Computed values

ZrMo2O8 (C2/m) was studied in RS-DDH, where its calculated band gap equals 4.8 eV.
Within hybrid DFT (HSE06), HfNbTaTiC4 (P-1) is found to have a calculated band gap of 0.0 eV.
Within GW (G₀W₀@r²SCAN), PdO2F2 (P-1) (at 1 GPa) is found to have a calculated band gap of 2.6 eV.
tetradymite-type Bi2Se2Te (+3% biaxial strain in the (11-20) plane) was studied in r²SCAN+D3(BJ), where its calculated band gap equals 1.0 eV. As measured, unstrained Bi2Se2Te (alloy, R-3m) has a band gap of 0.25 eV (ARPES at 10-80 K).
InAl2As3 (Imm2) was studied in WC, where its calculated band gap equals 1.0 eV.
Sr8RuRhO12 (R-3) was studied in DFT (r2SCAN), where its calculated band gap equals 0.5 eV.
Within HSEsol, ZrHf3Si3Ge (Pm) (on the lattice of ZrTi3Si3Ge) is found to have a calculated band gap of 0.0 eV.
Within DD-PBE0, Cs3ScF6 (Fm-3m) (on the lattice of Rb3ScF6) is found to have a calculated band gap of 11.0 eV.
YRu2Cu3 (P6/mmm) was studied in PBEsol+SOC, where its calculated band gap equals 0.0 eV.
AuHg2AlSe4 (I-42m) was studied in hybrid DFT (HSE06), where its calculated band gap equals 0.4 eV.
Within B3LYP, Cs4RbCuSb2 (R-3m) (+2% uniaxial strain along [1-100]) is found to have a calculated band gap of 1.5 eV.
In2TaPO8 (Cmmm) (at 6 GPa) was studied in hybrid DFT (HSE06), where its calculated band gap equals 3.0 eV.